According to HSE06, ZnYAsO (#166) (in the YZnPO lattice) has a calculated bandgap energy of 1.55 eV. Measurements on unstrained ZnYAsO (P4/nmm) find a band gap of 1.9 eV (optical).